[vdW-DF-cx] rhombohedral GeI₃Rb, -1.5% isotropic strain within the (10-10) plane (remark: doubtful: the k-mesh, or the interpolation on it, may be too coarse): total energy per atom referenced to zero strain = 1.643 meV/atom
[DFT (LDA)] molybdenum cobalt palladium silicide Mo₂CoPdSi₂ (#166) (remark: without LO-TO splitting): highest Γ-point phonon frequency = 326 cm^-1
[DFT-PBEsol] alpha-GeTe (remark: without LO-TO splitting): highest Γ-point phonon frequency = 119 cm^-1; vs observed: highest zone-centre phonon 127 cm⁻¹ (rhombohedral ferroelectric, Raman scattering)
[SevenNet-l3i5 (machine-learned potential)] Lu4AlNbO10 (Cc), -3.6% biaxial strain in the (100) plane: cell volume per atom = 13.6 A^3/atom
[DFT-r2SCAN] tantalum molybdenum nitride TaMo₃N₄ (#10): formation energy per atom = -0.67 eV atom⁻¹
[DFT-PBEsol] BN₂Sc (#156), at the lattice parameters of AlBN₂: calculated VBM–CBM gap = 1.62 eV
[EAM (force field)] L10 FeNi (#123), at p = 6 GPa: cell volume per atom = 10.9 A^3/atom; vs observed: FeNi (P4/mmm) at ambient pressure: volume 11.49 Å³/atom (diffraction)
[DFT-PBEsol] α-Sc: ρλ figure of merit for basal-plane transport = 13.54 10⁻¹⁶ Ω m², (ρλ)_c = 5.100 10⁻¹⁶ Ω m²
[PET-OMat-S (machine-learned potential)] lead germanide PbGe (#216), at the lattice parameters of SnGe: K_0 = 61 GPa
[DFT-PBE] tantalum niobium carbide TaNbC₂ (#187), at p = 20 GPa: ΔV/V = -6.848 %
[DFT (LDA)] iron selenide FeSe (#186): density of states within about 0.2 eV of the Fermi energy = 0.800 states/eV per atom, Fermi velocity averaged over the Fermi surface = 2.586 10⁵ m/s, spin polarization P close to the Fermi level = -24.31 %, largest on-site spin moment = 1.310 μB
[DFT-PBE] As₆GaIn₆P (#44), under +2.4% shear between [010] and [001]: total energy per atom referenced to zero strain = 1.787 meV/atom, τ = 0.846 GPa
[PBE+D3(BJ)] GeSeSnTe, nanosheet, uniaxial strain ε_yy = -1.6%, y in-plane and ⊥ shortest lattice vector (remark: doubtful): valence band maximum below the vacuum level = 4.28 eV
[DFT-PBE] HfTaN2 (P-6m2): density of states within about 0.2 eV of the Fermi energy = 0.483 states/eV per atom, Fermi velocity averaged over the Fermi surface = 3.545 10⁵ m/s
[CHGNet 0.3.0 (machine-learned potential)] intermetallic Be₄TiV (#216), +1.6% isotropic strain within the (110) plane: total energy per atom referenced to zero strain = 3.946 meV/atom, average in-plane stress (tensile positive) = 3.724 GPa
[B3LYP] Si5Ge3 (P-43m): calculated VBM–CBM gap = 1.71 eV
[CHGNet 0.3.0 (machine-learned potential)] cobalt nickel silicide CoNi₂Si₆ (#71), +2.25% isotropic strain within the (001) plane: cell volume per atom = 13.2 A^3/atom
[DFT-PBEsol] ThCr2Si2-type As₂BaPd₂ (#139), +1.2% isotropic strain within the (001) plane: cell parameter a = 4.507 Å, lattice parameter c = 10.31 Å, ρ = 7.927 g/cm^3, mean NN distance = 2.737 Å, d_min(As–first shell) = 2.566 Å, out-of-plane strain ε_⊥ for the (001) orientation = -1.374 %; vs observed: unstrained As2BaPd2 (high-temperature form, ThCr2Si2 type, I4/mmm): a = 4.486, c = 10.315 Å
[DFT-r2SCAN] SnGe2Si2 (Cm), +0.5% biaxial strain in the (001) plane: longest Ge bond length in the first coordination shell = 2.639 Å, out-of-plane strain ε_⊥ for the (001) orientation = -0.312 %
[PET-OMat-S (machine-learned potential)] NaCl-type IRb: cell volume per atom = 52.6 A^3/atom; vs observed: volume 49.47 Å³/atom (diffraction)
[rev-vdW-DF2] WMo3Te8 (Imm2), -0.5% uniaxial strain along [001]: total energy per atom referenced to zero strain = 0.254 meV/atom, uniaxial stress σ (positive in tension) = -0.594 GPa
[PET-OMat-S (machine-learned potential)] intermetallic CaMnBi₂ (#119), [100] axis strained uniaxially by +4.5%: cell volume per atom = 28.3 A^3/atom; vs observed: unstrained CaMnBi2 (P4/nmm): volume 28.05 Å³/atom (diffraction)
[PET-OMat-S+D3(BJ) (machine-learned potential)] LuCuBiI (P3m1): K_0 = 33 GPa
[MACE-MPA-0 (machine-learned potential)] Co4IrSi10 (C2/m) (remark: without LO-TO splitting): highest Γ-point phonon frequency = 376 cm^-1
[DFT-PBE] cubic O₃RuSr, at p = 2.5 GPa: density of states within about 0.2 eV of the Fermi energy = 0.460 states/eV per atom, spin polarization P close to the Fermi level = -1.55 %, largest on-site spin moment = 1.255 μB; vs observed: O3RuSr (Pnma): ordered moment 1.4 μB (for Ru, at a low temperature, by neutron diffraction, on a powder)
[PBE0] zinc-blende BP (#216): calculated VBM–CBM gap = 2.64 eV; vs observed: band gap 2.0 eV (298 K)
[DFT-PBEsol] calcium strontium zirconium oxide CaSrZr₂O₆ (#123), at p = 10 GPa: ΔV/V = -5.243 %
[DFT-r2SCAN] MoS2, sheet, -0.8% biaxial strain in its plane: total energy per atom referenced to zero strain = 2.361 meV/atom, avg. in-plane σ_2D (tension > 0) = -1.450 N/m
[MACE-MPA-0 (machine-learned potential)] AsO₂ (#136): formation energy per atom = -1.03 eV atom⁻¹; vs observed: As2O4 (phase not stated): formation enthalpy -734.8 kJ/mol (298 K)
[DFT-HSE06] W2Mo2S7Se, sheet, +2% biaxial strain in its plane: calculated VBM–CBM gap = 1.79 eV
[LAK] strontium ruthenium tin oxide Sr₂RuSnO₆ (#123), at p = 5 GPa: density of states within about 0.2 eV of the Fermi energy = 0.132 states/eV per atom, spin polarization P close to the Fermi level = -99.19 %, largest on-site spin moment = 1.425 μB
[DFT-PBEsol] SnGeSi2O8 (C2): cell volume per atom = 15.4 A^3/atom